Simulation summary

We ran DFT (r2SCAN) on α-quartz germanium dioxide (space group P3121) and found that its volume is 13.6 Å³ per atom. When it is measured, the volume is 13.53 Å³/atom (diffraction).

When MoCu2 (space group Fd-3m) is calculated with PET-OMat-S (machine-learned potential), the volume is 12.9 Å³ per atom.

When monoclinic SrLaPt4 (space group C2/m) is calculated with SevenNet-0 (machine-learned potential) (remark: doubtful: it relaxed to a cell whose proportions differ from the given one's by over 8%), the volume is 23.6 Å³ per atom.

When MgTa3B8 (space group P6/mmm) is calculated with hybrid DFT (HSE06), the volume is 9.2 Å³ per atom.

When HfTiZnIn (space group P4mm) (-1.2% biaxial strain in the (001) plane) is calculated with r2SCAN+SOC, the volume is 18.1 Å³ per atom.

We ran DFT (LDA) on tetragonal CuBS2 (space group I-42d) and found that its volume is 13.4 Å³ per atom.

We ran DFT (r2SCAN) on monoclinic ordered MgSiAs1.5P0.5 (space group C2) and found that its volume is 22.7 Å³ per atom.

When tetragonal TaVSn2 (space group I4mm) is calculated with HSE03, the volume is 20.6 Å³ per atom.

When tetragonal La4CuZn (space group P4/mmm) is calculated with hybrid DFT (HSE06), the volume is 30.8 Å³ per atom.

We ran GFN1-xTB (tight binding) on trigonal ordered Sn0.125Ge0.75Si0.125 (space group P3m1) (external pressure of 0.5 GPa) and found that its volume is 24.8 Å³ per atom.

When hexagonal NaGeSb (space group P63mc) ((0001)-plane biaxial strain: +1%) is calculated with vdW-DF3-opt2, the volume is 28.0 Å³ per atom.

We ran vdW-DF2 on hexagonal Ru7Ir (space group P-6m2) and found that its volume is 15.0 Å³ per atom.